{"compound": "HfTaGa", "space_group": "Fmmm", "method": "MACE-MPA-0 (machine-learned potential)", "heat of formation [eV/atom]": -0.31}
{"compound": "Zr2ScPt3Pd3In3", "space_group": "Imm2", "method": "MACE-MPA-0 (machine-learned potential)", "volume [Å³ per atom]": 18.2}
{"compound": "platinum telluride PtTe", "space_group": "R-3m", "system": "+1.6% biaxial strain parallel to (0001)", "method": "optB88-vdW", "volume [Å³ per atom]": 24.9, "observed": "unstrained PtTe (R-3m): volume = 22.65 Å³/atom (diffraction)"}
{"compound": "Ca-La compound Ca3La2", "space_group": "R-3m", "method": "r2SCAN", "mean density of states in a window of roughly ±0.2 eV centred on E_F [states/eV per atom]": 1.224}
{"compound": "zirconium sulfide Zr2S", "space_group": "P-3m1", "method": "r2SCAN", "mean density of states in a window of roughly ±0.2 eV centred on E_F [states/eV per atom]": 0.357, "⟨v_F⟩ [10⁵ m/s]": 3.982}
{"compound": "scandium indium aluminum nitride Sc2InAl2N5", "space_group": "R-3m", "system": "-2.4% biaxial strain parallel to (0001)", "method": "HSE06", "calculated energy gap [eV]": 1.76}
{"compound": "AlB4N5", "space_group": "I-4m2", "system": "+1% uniaxial strain along [110]", "method": "GFN1-xTB (tight binding)", "calculated minimum direct band gap [eV]": 2.258}
{"compound": "RbZnI3", "space_group": "Cmc21", "method": "PBEsol", "heat of formation [eV/atom]": -1.13}
{"compound": "ScAlSi", "space_group": "I4/mmm", "method": "PBEsol", "incompressibility [GPa]": 102}
{"compound": "Zr-Mo-Au compound Zr2MoAu", "space_group": "Fm-3m", "system": "+3% biaxial strain parallel to (001)", "method": "HSE06", "remark": "without LO-TO splitting", "top zone-centre optical mode [cm⁻¹]": 206}
{"compound": "W-Fe compound WFe3", "space_group": "Pm-3m", "method": "HSE06", "remark": "doubtful: the cell isn't fully relaxed", "lowest optical phonon frequency at Γ (imaginary shown as negative) [cm⁻¹]": 186.4}
{"compound": "manganese monophosphide", "space_group": "Cmcm", "method": "PBEsol", "heat of formation [eV/atom]": -0.38, "observed": "MnP (Pnma): formation enthalpy = -27 kcal/mol (298 K)"}
{"compound": "barium magnesium oxide BaMg3O4", "space_group": "Cmmm", "method": "r2SCAN", "volume [Å³ per atom]": 12.3}
{"compound": "K2TeBr4", "space_group": "I4/mmm", "method": "PBEsol", "volume [Å³ per atom]": 35.1}
{"compound": "Sr-Mg-Ga compound SrMg3Ga", "space_group": "Cmcm", "method": "HSE12s", "remark": "doubtful: the cell and its end members may not have kept one structure", "energy of mixing ΔE_mix (reference states: SrGa4 and SrMg4, both in space group I4/mmm) [meV per atom]": -58.13}
{"compound": "iridium palladium oxide IrPdO4", "space_group": "Cmmm", "system": "+1.5% biaxial strain parallel to (001)", "method": "PBEsol", "magnetic moment [Bohr magnetons per atom]": 0.11}